Q: What does DFT (PBE) give for HfSnO4 (Cmmm) (+2% uniaxial strain along [010])?
A: The calculated smallest direct gap is 2.342 eV.

Task: estimate the MACE-MPA-0 (machine-learned potential) result for orthorhombic iron nickel boride FeNiB₂ (Amm2).
Answer: volume 7.8 Å³ per atom

Q: What does DFT-LDA give for orthorhombic tin oxide SnO (Cmc2₁) (remark: doubtful: it relaxed to a cell whose proportions differ from the given one's by over 8%)?
A: The hole mass (harmonic mean over directions) is 0.748 m_e.

Task: estimate the rev-vdW-DF2 result for a free-standing 2D crystal of ZnSiS₃ (keeping the CdSiS₃ lattice).
Answer: mean distance to the nearest neighbour 2.313 Å, height between the outermost atoms 5.966 Å and mean distance from the Zn site to its 3 nearest neighbours 2.201 Å

Task: estimate the DFT (PBE) result for cubic magnesium chromium selenide MgCr₂Se₄ (Fd-3m).
Answer: largest spin moment on one atom 2.814 μB

Task: estimate the PBE+U result for monoclinic Rb₂Mn₂O₃F₂ (C2/m).
Answer: lattice constant a 12.12 Å, lattice constant b 8.765 Å, lattice constant c 6.754 Å and β of the conventional cell 91.40 °

Q: What does vdW-DF-cx give for MnIr6Ni5 (P4/mmm) (remark: doubtful: it includes the strain energy of another functional's geometry)?
A: The formation energy is 0.01 eV per atom.

Task: estimate the HSE06@PBE result for MgCd2ZnSe4 (I-4) (+1.2% biaxial strain in the (001) plane).
Answer: calculated band gap 1.86 eV

Q: What does DFT (PBEsol) give for rhombohedral zirconium tantalum carbide ZrTaC₂ (R-3m) (uniaxially strained by +1.2% along [0001])?
A: The lattice constant a is 3.198 Å, the lattice constant c is 15.99 Å, the density is 10.41 g/cm³, the mean distance to the nearest neighbour is 2.257 Å, the shortest distance from Zr to its first shell of neighbours is 2.321 Å and the longest distance from Zr to its first shell of neighbours is 2.321 Å.

Measurements on unstrained Sn (I41/amd) find a volume of 27.05 Å³/atom (diffraction).
Q: What does GFN1-xTB (tight binding) give for BC8 Sn (uniaxially strained by -1% along [001])?
A: The volume is 29.9 Å³ per atom.

In experiments on Te (P3121), the highest zone-centre phonon is 142 cm⁻¹ (crystalline tellurium, Raman scattering).
Q: What does DFT (PBEsol) give for trigonal Te (remark: without LO-TO splitting)?
A: The highest zone-center phonon frequency is 126 cm⁻¹.

Task: estimate the DFT (PBE) result for tetragonal magnesium lutetium oxide MgLu₂O₄ (I4/mmm) (remark: doubtful).
Answer: hole mass (harmonic mean over directions) 1.305 m_e

Q: What does DFT-LDA give for orthorhombic AlPS₄ (I222) (+2.4% biaxial strain parallel to (001), zero out-of-plane strain)?
A: The energy relative to the unstrained cell is 6.112 meV/atom and the mean in-plane stress, positive in tension is 1.745 GPa.

Q: What does HSEsol give for rhombohedral GaBP₂ (R3m)?
A: The calculated band gap is 1.10 eV.

As measured, unstrained WSe2 (2H, P63/mmc) has a = 3.286 Å. As measured, unstrained WSe2 (hexagonal, P63/mmc) has a density of 9 g/cm³.
Task: estimate the PBE+D3(BJ) result for 2H-WSe₂ (P6₃/mmc) (biaxial ε∥ = +1%, (0001) plane).
Answer: lattice constant a 3.310 Å, lattice constant c 12.72 Å, density 9.400 g/cm³, mean distance to the nearest neighbour 2.540 Å, shortest distance from Se to its first shell of neighbours 2.540 Å and longest distance from Se to its first shell of neighbours 2.540 Å

Task: estimate the rev-vdW-DF2 result for cubic tantalum silicide Ta₂Si (Fm-3m).
Answer: volume 18.3 Å³ per atom